crystal, symmetry, method, enthalpy of formation [eV/atom], expt.
Ni₁₃Pt₁₁, I4/mmm, r²SCAN, -0.12, -
beta-Mo₂N, -, r²SCAN, -0.32, "formation enthalpy = -0.283 eV per atom (at 298 K, by combustion calorimetry)"
Mg₃Mo₂Se₇, P312, HSE06+D3, -0.89, -
Li₂O₃Sn, C2/m, r²SCAN, -2.06, -
PbI2, Cccm, r²SCAN+rVV10, -0.70, "PbI2 (P-3m1): formation enthalpy = -175.48 kJ/mol, or -0.60624 eV/atom (298 K)"
Bi₂Ir, Pa-3, r²SCAN, 0.06, -
Sr3Sn4Se, I4/mcm, r²SCAN+rVV10, -1.07, -
FO₃SbZn, P-1, r²SCAN+rVV10, -1.88, -
BaSnN2, R-3m, r²SCAN, -0.20, -
S₆Ti₃Tl, C2/m, r²SCAN, -1.35, -
double perovskite Ca₂FeO₆Ta, -, r²SCAN+U, -3.02, -
AsGe₃NiPd₃, Pm, r²SCAN, -0.34, -
CsInTe₂, C2/c, r²SCAN+rVV10, -0.92, -
Au₆HfY, P4mm, r²SCAN, -0.56, -
B₆₄Hf₁₅Mg₁₅RuV, P6/mmm, r²SCAN, -0.59, -
Pb15TcO16, P4mm, r²SCAN+rVV10, -1.22, -
F₃La₄Sb₃, R-3m, r²SCAN+rVV10, -2.64, -
Pm2Ti2O7, Fd-3m, r²SCAN, -3.58, -
ZnGa2Se2S2, C2, r²SCAN+rVV10, -0.80, -
HoLiTe₂, I4₁/amd, r²SCAN, -1.50, -
TaNiSi, F-43m, r²SCAN, -0.36, -
K₂C₃O₃N₃H, Cmcm, r²SCAN, -1.02, -
CTlZr₂ MAX phase, -, r²SCAN, -0.75, -
monoclinic Cu₂GeS₃, -, r²SCAN+rVV10, -0.41, "formation enthalpy = -213.7 kJ/mol, or -0.3691 eV/atom (298 K, EMF with Cu4RbCl3I2 solid electrolyte)"
Cd₂Se₃Zn, Cc, HSE, -0.79, -
Gd₂HfO₅, Pnma, r²SCAN, -3.73, -
AlCdSbTe, Pmn2₁, r²SCAN+rVV10, -0.37, -
CuS₄Si₈Zr₆, Cmcm, r²SCAN, -1.07, -
BaN₂Ti, P2₁/c, r²SCAN, -1.51, -
CuO₆UV, P2₁/c, r²SCAN, -2.48, -
Ba₅Bi₂Te₂, P2₁/c, r²SCAN+rVV10, -1.60, -
GeSi₉, I-4, r²SCAN, 0.00, -